Calculated properties

According to HSE06, Ga2GeSe (I-42d, No. 122) has a calculated minimum vertical gap between the valence and conduction bands of 1.20 eV. According to r²SCAN, MgH(BH4) (Pbcm, No. 57) has a formation enthalpy of -0.19 eV atom⁻¹. At the HSE06 level, half-Heusler ZrPtSn shows a calculated VBM–CBM gap of 1.30 eV. According to HSE06, ZrTiO4 (Pnc2, No. 30) has a calculated minimum vertical gap between the valence and conduction bands of 4.81 eV. Experiment gives ZrTiO4 (alloy, Pbcn) a band gap of 3.65 eV (diffuse reflectance at room temperature). At the r²SCAN level, VPtB (Cmcm, No. 63) shows a modulus of rigidity of 96 GPa and a tensile modulus of 257 GPa. According to r2SCAN+rVV10, Na2Ir(OH)6 (P-1, No. 2) has a total magnetic moment per atom of 0.00 Bohr magnetons per atom. According to r²SCAN, U5ZrC3 (P3m1, No. 156) has an atomic volume of 15.5 Å³/atom. At the r²SCAN level, CoBeB (Fmmm, No. 69) shows a D_calc of 5.62 g/cc, an atomization energy per atom of 5.10 eV atom⁻¹ and a DOS at the Fermi level of 0.24 per eV per atom. At the PBE level, NaVN2 (Pna21) shows a D_calc of 3.04 g/cc and an atomization energy per atom of 4.99 eV atom⁻¹. At the r2SCAN+U level, BaVO3 (Cmc21, No. 36) (remark: the magnetic order is undecided) shows a largest atom-resolved magnetic moment of 0.73 μ_B, a μ_0M of 0.13 T and an energy of the lowest non-ferromagnetic order relative to the ferromagnetic state of 0.0 meV per magnetic atom. At the HSE06 level, Rb2HfI6 (Fm-3m, No. 225) shows a calculated minimum vertical gap between the valence and conduction bands of 2.96 eV. According to r²SCAN, CaFe3Ti4O12 (Im-3, No. 204) has an atomic volume of 10.3 Å³/atom. According to r²SCAN, Na6Pt3H10 (I4/mmm, No. 139) has an atomic volume of 14.2 Å³/atom. At the the learned potential PET-OMATPES, at its own relaxed structure and not DFT's level, Na2NiTe2 (Ibam, No. 72) shows a mean atomic volume of the MLFF-optimized structure of 26.84 Å³/atom, a MLFF-predicted E_form after MLFF relaxation of -0.679 eV atom⁻¹ and a ML-potential decomposition energy (negative if stable, all structures relaxed with the same potential) of 86 meV per atom. At the r²SCAN level, Ni5Be4B (C2/m, No. 12) shows a D_calc of 6.67 g/cc, an E_compound − E_competing phases of 36 meV per atom, an atomization energy per atom of 4.85 eV atom⁻¹ and a DOS at the Fermi level of 0.45 per eV per atom. At the r²SCAN level, Ac2HfTiO6 (P21/c, No. 14) shows a calculated minimum vertical gap between the valence and conduction bands of 0.65 eV. According to r²SCAN, matlockite-type BaClF (P4/nmm, No. 129) has a formation enthalpy of -3.64 eV atom⁻¹. According to PBE, MgAu2Ga (Fm-3m, No. 225) has a formation enthalpy of -0.39 eV atom⁻¹. At the r²SCAN level, KIrGe4 (I4/mcm, No. 140) shows a total magnetic moment per atom of 0.00 Bohr magnetons per atom. According to r²SCAN, FeBe (P4/mmm) has an atomic volume of 9.6 Å³/atom. According to r²SCAN, BiMg2AlS5 (P3m1, No. 156) has a total magnetic moment per atom of 0.00 Bohr magnetons per atom. According to HSE06, ArCsZnCl3 (Cc, No. 9) has a calculated VBM–CBM gap of 5.98 eV. At the PBE level, Ca9Ag (Cmcm, No. 63) shows an atomic volume of 39.1 Å³/atom. According to r²SCAN, LaNiHgH2 (P63/mmc) has a D_calc of 8.99 g/cc, an E_compound − E_competing phases of 36 meV per atom, an atomization energy per atom of 3.22 eV atom⁻¹ and a DOS at the Fermi level of 0.55 per eV per atom. At the r²SCAN level, TlNbWO6 (Ima2, No. 46) shows a calculated VBM–CBM gap of 3.48 eV. According to PBEsol, Li3Ti4C (R-3m, No. 166) has a D_calc of 2.85 g/cc and a DOS at the Fermi level of 0.83 per eV per atom. At the r²SCAN level, CsMnTcF6 (Imma) shows a current spin polarization P (maximized over direction) of 0.0 %, a maximum altermagnetic splitting ΔE_max of 0.00 eV and a mean altermagnetic spin-splitting energy ⟨ΔE⟩ of 0.000 eV. At the r²SCAN level, delafossite-type CuTaN2 shows a modulus of rigidity of 67 GPa and a tensile modulus of 183 GPa. According to r2SCAN+U, Ruddlesden-Popper Sr3Fe2O6 has a total magnetic moment per atom of 0.00 Bohr magnetons per atom. According to r²SCAN, La2GaGe2 (Cmcm, No. 63) has a formation enthalpy of -0.88 eV atom⁻¹. At the PBE level, ThCu2P2 (P-3m1, No. 164) shows a formation enthalpy of -0.79 eV atom⁻¹. According to r²SCAN, BaCaSn (I4/mmm) has a largest atom-resolved magnetic moment of 0.17 μ_B, a μ_0M of 0.00 T, an absolute value of the spin polarization at E_F of 0.0 % and an energy of the lowest non-ferromagnetic order relative to the ferromagnetic state of -10 meV per magnetic atom.